| crystal | symmetry | functional | volume [Å³/atom] | expt. |
|---|---|---|---|---|
| triclinic Ru$_3$KO$_6$ | P$\bar{1}$, triclinic | DFT (r2SCAN) | 14.4 | - |
| Rb2YIO6 | Fm-3m | DFT (PBE) | 14.9 | - |
| monoclinic CrBaF$_5$ | C2/c, monoclinic | r²SCAN+rVV10 | 14.3 | - |
| monoclinic Fe$_4$O$_8$H$_3$ | Pm, monoclinic | r²SCAN+U | 9.1 | - |
| monoclinic Mn$_2$TiO$_6$H$_2$ | C2/m, monoclinic | r²SCAN+U | 9.3 | - |
| monoclinic Be$_2$MgO$_3$ | Cc, monoclinic | DFT (r2SCAN) | 8.3 | - |
| Ti6IrGe | F4132 | DFT (r2SCAN) | 15.8 | - |
| orthorhombic Ca(ClO$_2$)$_2$ (calcium chlorite) | Ccce, orthorhombic | DFT (r2SCAN) | 14.7 | volume = 14.84 Å³/atom (293 K, diffraction) |